First-principles data

Within PET-OMAD-S+D3(BJ) (machine-learned potential), tetragonal RbLi₂BN₂ in I4/mmm is found to have an average volume per atom of 11.7 A^3/atom.

Within rVV10, TcNiPdSe6 in P312 is found to have a net magnetic moment μ of 0.21 Bohr magnetons per atom.

Within AM05, monoclinic LaInSe₂ in P2₁ (remark: without LO-TO splitting) is found to have a highest phonon wavenumber at q = 0 (without LO–TO splitting) of 197 cm^-1.

SrLa2SnO6 in R3 was studied in HSEsol+SOC, where its calculated minimum direct energy gap equals 5.549 eV.

tetragonal HfTi₂AlB in P4/mmm was studied in PET-OMat-S (machine-learned potential), where its C44 equals 71.10 GPa, its Hill-averaged Poisson ratio equals 0.213, its longitudinal acoustic velocity (polycrystalline average) equals 6.335 km s⁻¹, its aggregate shear-wave velocity VS equals 3.825 km s⁻¹ and its ΘD (elastic) equals 492.8 K.

tetragonal Ba₂CaRuO₆ in I4/m was studied in HSE06 (remark: not the ground state), where its largest local magnetic moment (spin contribution) equals 1.162 Bohr magnetons.

anti-NiAs-type NbN (uniaxial [0001] strain of +1.6%, laterally clamped) was studied in r²SCAN, where its softest optical mode frequency at q = 0 (negative if unstable) equals 171.5 cm^-1, its 300 K lattice-scattering resistivity in the basal plane equals 22.87 μΩ cm, its phonon resistivity ρph parallel to c at room temperature equals 17.88 μΩ cm, its e-ph coupling constant equals 0.180 and its electron mean free path λ (300 K) equals 14.91 nm. Experiment gives unstrained NbN (fcc, Fm-3m) a resistivity of 78 μΩ cm. Experiment gives unstrained NbN (phase not stated) a resistivity of 58 μΩ cm and an electron–phonon coupling constant of 0.95 (femtosecond pump-probe reflectivity).

Within HSE12s, Sr4As2ClBr in P2/m is found to have an average volume per atom of 32.5 A^3/atom.

Within MACE-MPA-0 (machine-learned potential), tetragonal CaFeMnP₂ in I4̄m2 (remark: doubtful: it relaxed to a cell whose proportions differ from the given one's by over 8%) is found to have a bulk modulus B0 of 96 GPa.

Within vdW-DF-cx, tetragonal Nb₂PdNiZn₂In₂ in P4̄m2 is found to have a DOS within ~0.2 eV of EF of 0.832 states/eV per atom.

Within TASK, Cs2AgAuCd2Se4 in C2/m is found to have a hole eff. mass (directional harmonic avg.) of 0.876 m_0.

Within r²SCAN, Ti2Re in P-3m1 is found to have a formation energy per atom of -0.35 eV per atom.

rhombohedral LaCo₂Al in R3̄m (at the lattice parameters of LaPd₂Al) was studied in r²SCAN (remark: without LO-TO splitting), where its highest phonon wavenumber at q = 0 (without LO–TO splitting) equals 316 cm^-1.

orthorhombic Al₂In₂N₂PAs in Pmm2 (under biaxial strain of -1% in the (100) plane) was studied in r²SCAN (remark: without LO-TO splitting), where its highest phonon wavenumber at q = 0 (without LO–TO splitting) equals 589 cm^-1.

tetragonal Bi₂N in I4₁/amd was studied in HSE06, where its calculated VBM–CBM gap equals 0.00 eV.

Within LDA, tetragonal Fe₂SnGe in P4/mmm is found to have a bulk modulus B0 of 196 GPa.

Within vdW-DF-cx, trigonal CaLaPd₂As₂ in P3̄m1 (+3.6% [112̄0] uniaxial strain) is found to have a calculated VBM–CBM gap of 0.00 eV.

Within r²SCAN, monoclinic HfReSn₂S₈ in C2/m is found to have a DOS within ~0.4 eV of EF of 0.466 states/eV per atom.

Within TM, double perovskite Cs₂NaInBr₆ is found to have a calculated VBM–CBM gap of 2.24 eV.

cubic CdO in Fm3̄m (under biaxial strain of +0.8% in the (001) plane) was studied in PBEsol, where its DOS within ~0.2 eV of EF equals 0.226 states/eV per atom, its average vF equals 2.244 10⁵ m/s, its strain energy equals 0.964 meV/atom and its average in-plane stress (σxx + σyy)/2 (tensile > 0) equals 1.603 GPa.

Within MS0, trigonal SrSn₂Te₃ in P3̄m1 is found to have an average volume per atom of 34.1 A^3/atom.

Within HSE06, SnHfO3 in R3m is found to have a calculated VBM–CBM gap of 3.74 eV.

Within PBEsol0, tetragonal SnSi₂ in I4₁/amd (under biaxial strain of -0.8% in the (110) plane) is found to have a calculated VBM–CBM gap of 1.12 eV.

monoclinic Ca₄TeSIBr in P2/m was studied in LDA (VWN) (remark: doubtful: it includes the strain energy of another functional's geometry), where its energy relative to the composition-weighted average of Ca₄TeSI₂ and Ca₄TeSBr₂ in their P2/m forms equals 24.32 meV/atom.

Within r2SCAN+D3(BJ)-ATM, monoclinic SrMgAsO₄F in C2/c (remark: doubtful: it includes the strain energy of another functional's geometry) is found to have a formation energy per atom of -2.77 eV per atom.

GeSnSSe in Cm was studied in PBEsol, where its hole eff. mass (directional harmonic avg.) equals 0.235 m_0, its Voigt–Reuss–Hill shear modulus equals 21.77 GPa, its VRH Young's modulus equals 53.93 GPa, its Hill-averaged Poisson ratio equals 0.239 and its longitudinal acoustic velocity (polycrystalline average) equals 3.401 km s⁻¹.

tetragonal SrNiGaGe₂ in I4mm was studied in HSE06, where its DOS within ~0.2 eV of EF equals 0.251 states/eV per atom.

YLaInSn in F-43m (on the lattice of CaLaInSn) was studied in HSE06, where its DOS within ~0.2 eV of EF equals 0.632 states/eV per atom and its average vF equals 5.276 10⁵ m/s.

Within GW (G₀W₀@HSE06), tetragonal KLiMgTe₂ in I4̄m2 is found to have a calculated minimum direct energy gap of 4.009 eV.

Within r²SCAN, rhombohedral PbZrO₃ in R3̄ is found to have an average volume per atom of 17.4 A^3/atom. When PbZrO3 (Pbam) is measured, the volume is 14.27 Å³/atom (100 K, diffraction).

Within r²SCAN, tetragonal Ti₃Pd₅ in P4/mmm is found to have a formation energy per atom of -0.64 eV per atom.

Within HSE06, orthorhombic Sn₂GeSi₅ in Cmm2 is found to have an electron band mass of 0.42 m_0.